## cadmium metastannate (CdSnO3) in R3c, (11-20) facet, 8.3-Å-thick slab
r2SCAN results
calculated lowest direct bandgap: 1.247 eV
expt.: bulk CdSnO3 (Pnma): band gap 3.0 eV (powder)

## Rb2SrSnTe4 in I-42m, (001) facet, 19.9-Å-thick slab
HSE06 results
calculated lowest direct bandgap: 1.785 eV

## Cu2TeSe3 in Cc
HSE06 results
calculated lowest direct bandgap: 1.745 eV

## B2NP in Pmc2_1, (110) facet, 10.0-Å-thick slab
HSE12 results
calculated lowest direct bandgap: 2.448 eV

## chalcopyrite Ga2AsSb
evGW0@r2SCAN results
calculated lowest direct bandgap: 1.270 eV
expt.: GaAs0.5Sb0.5 (alloy, F-43m): band gap 0.81 eV

## Na2ThAg2Se4 in C2/m, (001) facet, 6.9-Å-thick slab
HSE06 results
calculated lowest direct bandgap: 2.118 eV

## MgBe2N2 in P-3m1
HISS results
calculated lowest direct bandgap: 7.679 eV

## In5As2Sb3 in Cm, (010) facet, 6.7-Å-thick slab
HSE12 results
calculated lowest direct bandgap: 1.334 eV
expt.: bulk InAs0.4Sb0.6 (alloy, F-43m): optical gap 0.1 eV (298 K, approximate composition of gap minimum; may be raised by Moss-Burstein shift, optical absorption)

## Na2TlPO4 in I-42m, (100) facet, 11.2-Å-thick slab
PBEsol results
calculated lowest direct bandgap: 2.609 eV

## GaAl3As3Sb in P3m1, (11-20) facet, 10.2-Å-thick slab
TPSS results
calculated lowest direct bandgap: 1.320 eV

## MgHgS2 in Cm, (010) facet, 9.4-Å-thick slab
HSE06 results
remark: doubtful: the cell's symmetry or starting geometry may have kept it from a lower structure
calculated lowest direct bandgap: 2.340 eV

## CdSn3Se4 in P4/mmm, (110) facet, 5.9-Å-thick slab
HSE06 results
calculated lowest direct bandgap: 1.341 eV

## CaGe2As2 in R-3m, 2D form, number of layers: 1
HSEsol results
calculated lowest direct bandgap: 1.559 eV

## bismuth diselenide (BiSe2) in C2/m, 2D form, number of layers: 1
HSEsol+SOC results
calculated lowest direct bandgap: 1.419 eV

## CsSrBi in P4/nmm, (101) surface, 9.6 Å film
r2SCAN results
calculated lowest direct bandgap: 1.134 eV

## TlAsTe2 in R3m, (11-20) facet, 8.3-Å-thick slab
optB88-vdW results
calculated lowest direct bandgap: 0.960 eV

## Zn5Se2Te3 in Imm2
LDA results
calculated lowest direct bandgap: 0.763 eV

## bismuth(III) selenide (Bi2Se3) in R-3c
HSEsol results
calculated lowest direct bandgap: 1.503 eV
expt.: Bi2Se3 (R-3m): optical gap 0.29 eV (295 K, onset of interband absorption in infrared transmittance)

## Nb3TeCl7 in P-3m1
HISS results
calculated lowest direct bandgap: 1.977 eV
harmonic average of the effective mass of holes over crystal directions: 2.571 m_e

## In3Ga2P2As3 in Cm, (010) facet, 4.1-Å-thick slab
HISS results
calculated lowest direct bandgap: 2.693 eV

## SrSn2Te3 in Immm
HSE06 results
calculated lowest direct bandgap: 1.098 eV

## GeS in P63mc, sheet, 1 layer
rVV10 results
calculated lowest direct bandgap: 2.674 eV
expt.: bulk GeS (Pnma): smallest direct gap 1.6 eV (single crystal, room-temperature absorption)

## Ag2PdO2 in C2/m, (110) facet, 8.5-Å-thick slab
HSE06 results
calculated lowest direct bandgap: 1.160 eV

## ZnInNO in Pca2_1, (100) facet, 5.9-Å-thick slab
SOGGA results
calculated lowest direct bandgap: 0.585 eV

## YAl3O6 in C2/c, (100) facet, 9.6-Å-thick slab
HSE06 results
calculated lowest direct bandgap: 4.142 eV

## CaLaPTe in R3m
HSE06 results
calculated lowest direct bandgap: 2.069 eV
harmonic average of the effective mass of holes over crystal directions: 0.358 m_e

## PoBiBr in P3m1
rVV10 results
calculated lowest direct bandgap: 0.502 eV

## Sc3GaAlN5 in Imm2, (010) surface, 8.8 Å film
HSE06 results
calculated lowest direct bandgap: 1.972 eV

## Pd2Se3 in Cmcm
HSE06+D3 results
calculated lowest direct bandgap: 1.037 eV

## FrScSe2 in P63/mmc, (11-20) surface, 6.0 Å film
N12-SX results
calculated lowest direct bandgap: 2.138 eV

## InGaSSe in P2/m
HSE06 results
calculated lowest direct bandgap: 2.321 eV
harmonic average of the effective mass of holes over crystal directions: 0.524 m_e

## SnPtO4 in Cmmm
HISS+SOC results
calculated lowest direct bandgap: 2.722 eV